In<sub>3</sub>PAs<sub>2</sub> (I-4m2) / DFT-PBEsol / bulk modulus: 59 GPa
Sc<sub>3</sub>PbC (Pm-3m) / DFT-PBE / density: 6.186 g/cm³ / mean distance to the nearest neighbour: 2.471 Å / lattice constant a: 4.564 Å / mean distance from the Sc site to its 2 nearest neighbours: 2.282 Å; vs expt.: a = 4.528 Å (cubic antiperovskite)
CeAgCuGe<sub>2</sub> (I-4m2), biaxial ε<sub>∥</sub> = -0.5%, (001) plane / DFT-PBE (remark: doubtful) / density of states within about 0.2 eV of the Fermi level: 1.526 states/eV per atom / spin polarisation near the Fermi level: 78.42 %
NbTi3O8 (C2/m), +2.4% biaxial strain in the (100) plane, other dimensions held / DFT-r2SCAN (remark: doubtful: the average over energy may be far from the value at the Fermi level itself, and can even change the other way) / density of states within about 0.4 eV of the Fermi level: 0.380 states/eV per atom
TiNbCl<sub>6</sub> (Fm-3m) / RPBE / theoretical band gap: 0.0 eV
NiNaF<sub>3</sub> (Pm-3m), with the lattice vectors of NiHgF<sub>3</sub> / DFT-PBEsol / shear modulus (Hill average): 26.99 GPa / elastic constant C12: 39.37 GPa / elastic constant C44: 23.24 GPa
RbBr<sub>2</sub>I (P4/mmm) / DFT-PBE (remark: doubtful) / mean electron effective mass: 0.17 m_e
MoPI (P-6m2), at 1.5 GPa / DFT (LDA) / density of states within about 0.2 eV of the Fermi level: 0.614 states/eV per atom
B2 ScRu / revTPSS / density of states within about 0.2 eV of the Fermi level: 0.860 states/eV per atom / mean Fermi velocity: 5.484 10⁵ m/s
In<sub>4</sub>BP<sub>5</sub> (Cm), (001) in-plane biaxial strain of +2%, no out-of-plane cell relaxation / GFN1-xTB (tight binding) / energy relative to the unstrained cell: 8.966 meV/atom / mean in-plane stress, positive in tension: 2.971 GPa
PrMnCo (Ima2) / DFT-PBE (remark: doubtful) / formation energy: -0.1 eV/atom
ordered Mg<sub>0.75</sub>Zn<sub>0.25</sub>Se (Pm-3m) / DFT-PBE / lowest optical phonon at the zone centre (negative if imaginary): -55.37 cm⁻¹
ThCr2Si2-type LaCo2Si2 (I4/mmm) / DFT-PBE / density: 6.440 g/cm³ / mean distance to the nearest neighbour: 2.463 Å / lattice constant a: 3.970 Å / lattice constant c: 10.24 Å / mean distance from the Co site to its 4 nearest neighbours: 2.293 Å; vs expt.: a = 4.018, c = 10.08 Å (diffraction)
HgSiN2 (P3m1), -1.2% biaxial strain in the (11-20) plane / DFT-PBE / volume: 13 Å³/atom
Cu8ZnCdO10 (R-3m) / MACE-MPA-0 (machine-learned potential) / volume: 10 Å³/atom
Sn<sub>2</sub>AsF (Pmn2<sub>1</sub>) / GLLB-SC / theoretical smallest direct gap: 1.198 eV
galena (lead sulfide), ε = +2.4% along [001], all other strain components zero / DFT-PBE / hole mass (harmonic mean over directions): 0.122 m_e; vs expt.: unstrained PbS (Fm-3m): hole mass 0.1 m_e
NaZnAs (P4/nmm) / DFT-PBEsol (remark: without LO-TO splitting) / highest zone-center phonon frequency: 226 cm-1
Ir2Cu (P4/mmm) / DFT-PBEsol / formation energy: 0.9 eV/atom
NbAs<sub>2</sub> (niobium diarsenide) (C2/m), shear strain of +1.5% between the [010] and [100] directions / DFT (LDA) (remark: doubtful) / density of states within about 0.2 eV of the Fermi level: 0.100 states/eV per atom
Co<sub>3</sub>PtSi<sub>4</sub> (R3) / PET-OMat-S (machine-learned potential) / shear modulus (Hill average): 75.09 GPa / Young's modulus (Hill average): 200.9 GPa / elastic constant C11: 306.3 GPa / elastic constant C12: 154.4 GPa / elastic constant C13: 146.4 GPa / elastic constant C33: 348.3 GPa
Hf<sub>5</sub>CN<sub>4</sub> (R-3m) / PET-MAD-S 1.6 (machine-learned potential) / shear modulus (Hill average): 142.2 GPa / Young's modulus (Hill average): 352.2 GPa / elastic constant C11: 405.1 GPa / elastic constant C12: 117.5 GPa / elastic constant C13: 152.8 GPa / elastic constant C33: 364.1 GPa
ordered In<sub>0.625</sub>Ga<sub>0.375</sub>Te (C2) / PET-OMAD-S (machine-learned potential) / formation energy: -0.2 eV/atom
ordered Sn<sub>0.25</sub>Si<sub>0.25</sub>Ge<sub>0.5</sub> (I-42d), biaxial ε<sub>∥</sub> = +1.5%, (001) plane / DFT-PBEsol / volume: 25 Å³/atom